DFT results

With SG4, we obtain for beta-cristobalite SiO2 (space group I-42d) (+2.25% [100]/[001] shear strain) a computed smallest direct gap of 5.943 eV. In the lab, unstrained SiO2 (P42/mnm) shows an optical gap of 8.75 eV (single crystal, 290 K, optical absorption threshold). With GGA-PBEsol, we obtain for monoclinic Ag4SiCSe6 (space group Pm) a volume of 22.8 Å³ per atom. Calculations on rhombohedral Ba2AsBr (space group R-3m) with r2SCAN meta-GGA (remark: doubtful) yield a hole mass (harmonic mean over directions) of 1.481 m_e. Calculations on cubic Ca-Cu compound CaCu (space group Pm-3m) with r2SCAN meta-GGA yield a volume of 22.0 Å³ per atom. With HSEsol, we obtain for Pb2MgZnS4 (space group Pmm2) a computed smallest direct gap of 1.818 eV. Calculations on Ag2CdGeTe4 (space group I-42m) (-4.5% uniaxial strain along [100]) with DFT-LDA yield a computed band gap of 0.00 eV. Calculations on FeCo4Pt8 (space group C2/m) (at 8 GPa) with GGA-PBEsol yield a lattice constant a of 8.372 Å, a lattice constant b of 3.752 Å, a lattice constant c of 10.94 Å, a density of 17.96 g/cm³, a mean distance to the nearest neighbour of 2.591 Å and a mean distance from the Pt site to its 12 nearest neighbours of 2.657 Å. Calculations on Hf6Co4Cu5Au (space group Amm2) (-0.8% uniaxial strain along [001]) with HSE06 hybrid DFT yield a density of states within about 0.4 eV of the Fermi level of 0.407 states/eV per atom, an energy relative to the unstrained cell of 0.586 meV/atom and a uniaxial stress, positive in tension of -1.298 GPa. Calculations on cubic Sc-Ir-Cd compound ScIr2Cd (space group Fm-3m) with optB88-vdW yield a volume of 16.7 Å³ per atom. With WC, we obtain for monoclinic ordered MgCu2Si0.5Ge0.5S3Se (space group Cm) (at a pressure of 5 GPa) an electron effective mass of 0.25 electron masses. With N12-SX, we obtain for CuSnSb2 (space group I-42d) (at 4.5 GPa) a density of states within about 0.2 eV of the Fermi level of 0.425 states/eV per atom. Calculations on cinnabar-type HgSe with r2SCAN+rVV10 yield an onset of strong absorption (10 per μm) of 2.223 eV, a reflectance at 589 nm of 37.95 %, a refractive index at 589 nm of 4.195, an extinction coefficient at 589 nm of 0.234, a refractive index at 193 nm of 1.079 and an extinction coefficient at 193 nm of 1.711. In experiments on HgSe (F-43m), the refractive index is 3.46 (at 589 nm). With SCAN, we obtain for tetragonal lead platinum oxide PbPtO4 (space group I41md) (at the lattice parameters of SnPtO4) a computed smallest direct gap of 1.158 eV. With LAK, we obtain for rhombohedral Ca-La-Ir-Rh compound CaLaIr3Rh (space group R-3m) (at the lattice parameters of SrCaIr3Rh) a density of states within about 0.4 eV of the Fermi level of 0.725 states/eV per atom. Calculations on trigonal ordered Cd0.125Zn0.875O (space group P3m1) with MACE-MPA-0 (machine-learned potential) yield a formation energy of -1.50 eV per atom. Calculations on orthorhombic strontium magnesium sulfide SrMgS2 (space group Pmmn) with TASK yield an electron effective mass of 0.50 electron masses.